First-principles data

We ran DFT-r2SCAN on a hydrogen interstitial defect in Hf₃Al₃C₅ (No. 194) and found that its binding energy E_b of one inserted H atom is -1.29 eV, its lattice volume expansion due to a single hydrogen interstitial is 3.0 Å^3 and its change in the cell's net magnetic moment due to a single hydrogen interstitial is 0.00 μ_B.

When CaCuSi2 (P21/m) is calculated with DFT-r2SCAN, the volume per atom is 17.6 Å3/atom.

We ran r²SCAN+rVV10 on β-Tl₂TeO₃ and found that its total magnetic moment per atom is 0.00 μ_B/atom.

We ran G₀W₀@r²SCAN (with r²SCAN's spin-orbit coupling added) on Ca₂CdS₃ (No. 43) and found that its computed E_g^dir (G0W0+SOC) is 4.30 eV and its computed energy of the minimum direct gap above E_g in G₀W₀ with SO coupling is 0.00 eV.

When the (0 1 1) surface of Mg₃Zr₅ (No. 25) (slab: large) is calculated with the study of adsorption in BEEF-vdW (on RPBE's structures), the BEEF-vdW error estimate for E_ads(O) is 0.24 eV.

When CaIr₆Si₄ (No. 187) is calculated with DFT-r2SCAN, the total magnetic moment per atom is 0.00 μ_B/atom.

We ran DFT-r2SCAN on TiCo6P4 (P-6m2) and found that its formation energy is -0.62 eV per atom.

When interstitial K in Ga2MoO6 (P42/mnm) is calculated with the study of a defect in HSE06 (with r²SCAN's lattice and size correction), the E_C − E_D (HSE06) is 0.22 eV and the distance of the deepest charge transition level from the closer band edge, calculated with HSE06 is 0.22 eV.

When PdSnAs (No. 14) is calculated with r²SCAN+rVV10, the total magnetic moment per atom is 0.00 μ_B/atom.

We ran DFT-r2SCAN on the (1 0 0) surface of rock-salt HoP (remark: on (100), N next to Ho, H to Ho and P) and found that its final-state energy for NH₃ dissociation onto adjacent sites (r2SCAN) is 0.48 eV.

When ZrTi₄TaN₈ (No. 38) is calculated with DFT-r2SCAN, the modulus of elasticity in shear is 172 GPa and the Young's modulus is 426 GPa.

We ran DFT-r2SCAN on Sr3B2N4 (Pm-3m) and found that its volume per atom is 16.5 Å3/atom.

When the (10-12) surface of Sc₅Ru₃ (No. 193) is calculated with DFT-r2SCAN, the E_vac − E_F is 3.49 eV.

We ran RPBE on Ta4AlC3 (P63/mmc) (compare: mixture) and found that its volume calculated with the RPBE functional is 13.10 Å3/atom and its formation energy computed using the RPBE functional is -0.555 eV per atom. When it is measured, the volume is 12.64 Å³/atom (293 K, diffraction).

When Sr₂W₂N₅ (No. 12) is calculated with DFT-r2SCAN, the total magnetic moment per atom is 0.00 μ_B/atom.

We ran DD-RSH-CAM with spin-orbit coupling on Sr₄CaO₅ (No. 166) and found that its computed minimum direct energy gap less the fundamental gap with the dielectric-dependent range-separated hybrid DD-RSH-CAM is 0.14 eV.